Experimentally, unstrained Au (P63/mmc) has a volume of 17.77 Å³/atom (diffraction).
Q: What does r²SCAN+D3(BJ) give for hcp gold (+1% uniaxial strain along [11-20])?
A: The mean atomic volume is 17.3 Å^3/atom.

Task: estimate the HSE06 hybrid DFT result for Al3InN2P2 in P3m1.
Answer: mean atomic volume 16.4 Å^3/atom

Q: What does r2SCAN meta-GGA give for L10 IrTa?
A: The ρλ figure of merit for basal-plane transport is 6.294 10⁻¹⁶ Ω m² and the ρλ along the c-axis is 6.794 10⁻¹⁶ Ω m².

Q: What does r²SCAN+SOC give for CuPdRhZr in Pmmm (on the lattice of ZrRhPdAu)?
A: The average DOS within approximately ±0.2 eV of the Fermi level is 0.295 states/eV per atom and the mean magnitude of the group velocity on the Fermi surface is 3.078 10⁵ m/s.

Task: estimate the DFT (PBEsol) result for D022 Ni3V (+3.38% shear strain between [100] and [001]) (remark: without LO-TO splitting).
Answer: ω_max(Γ) 281 1/cm

In experiments on ZnS (F-43m), the formation enthalpy is -206 kJ/mol, or -1.07 eV/atom (298 K, thermochemical tables).
Task: estimate the PBEsol+D3 result for 6H-zinc sulfide in P63mc.
Answer: ΔH_f -0.80 eV/atom

Task: estimate the r2SCAN meta-GGA result for HfInS2 in R-3m.
Answer: ΔH_f -1.32 eV/atom

Q: What does SevenNet-l3i5 (machine-learned potential) give for HfScB4 in Immm?
A: The arithmetic mean of the Voigt and Reuss shear moduli is 156.8 GPa, the Young's modulus E in the Hill approximation is 379.4 GPa, the VRH Poisson's ratio is 0.210, the longitudinal sound speed in the polycrystalline material is 7.568 km/s, the v_t (polycrystal) is 4.584 km/s and the elastic Debye temperature θ_D is 702.6 K.

Q: What does PBEsol+DMFT give for AlTaNb in Imma (on the lattice of NbWAl)?
A: The largest paramagnetic-state d-shell local moment at long times is 0.129 Bohr magnetons, the max. instantaneous d moment is 1.743 Bohr magnetons and the mass enhancement m*/m is 1.073.

Task: estimate the r²SCAN+D4+SOC result for Ga5SbAs4 in I-4m2.
Answer: harmonic average of the effective mass of holes over crystal directions 0.087 m0

Task: estimate the DFT (PBEsol) result for CaLaAuCu in Amm2.
Answer: minimum optical phonon frequency ω_min at the Γ point (imaginary modes negative) 80.07 1/cm

Task: estimate the PBEsol+SOC result for Ag2Y2TeSSe2 in Cm.
Answer: conduction-band effective mass 0.36 m0

Task: estimate the HSE06 hybrid DFT result for Hg4ZnSe5 in I-4.
Answer: computed smallest valence-to-conduction band gap at the same k-point 0.243 eV

Q: What does rSCAN give for BiLi4K2As in Pmm2?
A: The mean atomic volume is 26.5 Å^3/atom.

Task: estimate the RPA@r²SCAN result for NiAgRu2 in P4mm.
Answer: ΔH_f 0.28 eV/atom

Task: estimate the DFT (PBEsol) result for SrYAl3Ga in R3m.
Answer: ΔH_f -0.41 eV/atom